DFT results

hexagonal titanium niobium aluminum carbide (TiNbAlC) (P6̄m2, hexagonal) | PBEsol | K_0 169 GPa [observed: TiNbAlC (alloy, P63/mmc): bulk modulus 183 GPa (synchrotron XRD in diamond anvil cell)]
orthorhombic ordered ErP₀.₂₅Sb₀.₇₅ (Cmmm, orthorhombic) | PBEsol | average DOS within approximately ±0.2 eV of the Fermi level 3.336 states/eV per atom | spin polarization P close to the Fermi level -88.53 % | largest atomic spin magnetic moment 2.612 μB
tetragonal intermetallic TiPd₂ (I4/mmm, tetragonal), -2% uniaxial strain parallel to [001] | HSE06 | computed bandgap energy 0.00 eV
trigonal C₃Si₂Ti (P3m1, trigonal), -2% uniaxial strain parallel to [0001] | TM | strain-induced change in total energy 5.624 meV atom⁻¹ | σ_uniaxial (tensile > 0) -7.951 GPa
trigonal AlBGaP₃ (P3m1, trigonal) | MACE-MPA-0 (machine-learned potential) (remark: without LO-TO splitting) | highest-frequency Γ mode without LO–TO splitting 546 cm^-1
rhombohedral Mn₄S₂Te₃Zn (R3m, rhombohedral), in the unit cell of ZnCd₄S₂Te₃ | HSE12 | total magnetic moment per atom 2.00 μB/atom
SnSi7 (I-42m), at 1 GPa | HSE06 | computed E_g (direct) 1.169 eV
theta-TaN (P-6m2), +0.75% biaxial strain in the (10-10) plane | HSE06 (remark: without LO-TO splitting) | highest-frequency Γ mode without LO–TO splitting 551 cm^-1
tetragonal C₂N₂Nb₃Zr (P4/mmm, tetragonal) | PBEsol | average DOS within approximately ±0.2 eV of the Fermi level 0.374 states/eV per atom | polycrystalline shear modulus in the Voigt-Reuss-Hill approximation 192.7 GPa | E_VRH 477.7 GPa | elastic modulus C11 684.4 GPa | elastic modulus C12 104.0 GPa | elastic modulus C13 116.4 GPa
trigonal AsB₄N₂P (P3m1, trigonal), under 12 GPa | rSCAN | average DOS within approximately ±0.2 eV of the Fermi level 0.067 states/eV per atom
Ca4YScTe6 (C2/m) | HSE06 | computed bandgap energy 0.00 eV
tetragonal ordered Mg₀.₅Cd₀.₂₅Zn₀.₂₅O (P4̄m2, tetragonal) | sX-LDA | computed bandgap energy 2.78 eV
cubic beryllium zinc sulfide (BeZn₃S₄) (P4̄3m, cubic), +1.6% [001] uniaxial strain, lateral dimensions fixed | HSEsol | computed E_g (direct) 3.776 eV
CdIrZn2 (I-4m2) | PBEsol | average DOS within approximately ±0.2 eV of the Fermi level 0.338 states/eV per atom | average band velocity magnitude at E_F 6.529 10⁵ m/s | polycrystalline shear modulus in the Voigt-Reuss-Hill approximation 35.59 GPa | E_VRH 99.12 GPa | elastic modulus C11 178.6 GPa | elastic modulus C12 171.5 GPa
tetragonal copper zinc iodide (Cu₂ZnI₄) (I4̄2m, tetragonal), +2% [100] uniaxial strain, lateral dimensions fixed | evGW@r²SCAN | computed bandgap energy 3.47 eV [observed: Cu2ZnI4 (I-42m): band gap 3.1 eV (film, optical absorption)]
rhombohedral ordered PbS₀.₅Se₀.₂₅Te₀.₂₅ (R3m, rhombohedral) | HSE06 (remark: doubtful: it includes the strain energy of another functional's geometry) | formation energy from the elements -0.53 eV/atom